Calculated properties

Within DFT-LDA, LiBGeS4 (space group I-4, No. 82) is found to have a hole mass (harmonic mean over directions) of 1.234 m_e.

Within GGA-PBEsol, CuAu-ordered InGaP2 (-2% isotropic strain within the (001) plane) is found to have a hole mass (harmonic mean over directions) of 0.165 m_e, a shear modulus (Hill average) of 40.09 GPa, a Young's modulus (Hill average) of 103.3 GPa, an elastic constant C11 of 145.2 GPa and an elastic constant C12 of 35.35 GPa.

Within GGA-PBE, zinc-blende CdTe (space group F-43m) (-1.2% biaxial strain in the (001) plane) is found to have a hole mass (harmonic mean over directions) of 0.132 m_e, an energy relative to the unstrained cell of 1.235 meV/atom and a mean in-plane stress, positive in tension of -0.456 GPa. In experiments on unstrained CdTe (F-43m), the hole mass is 0.72 mₑ (of the heavy hole).

Within LDA (VWN), cassiterite (tin(IV) oxide) (+0.75% isotropic strain within the (001) plane) is found to have a hole mass (harmonic mean over directions) of 1.398 m_e.